Benchmark for BaGe2S5 (Fd-3m)

Volume: experiment: 25.84 Å³/atom (diffraction) | calculated: r2SCAN+rVV10 26.03 Å³/atom; r²SCAN 26.69 Å³/atom
Density: experiment: 3.55 g/cm³ (cubic, calculated from X-ray cell); 3.48 g/cm³ (cubic) | calculated: r²SCAN 3.44 g/cm³; r2SCAN+rVV10 3.53 g/cm³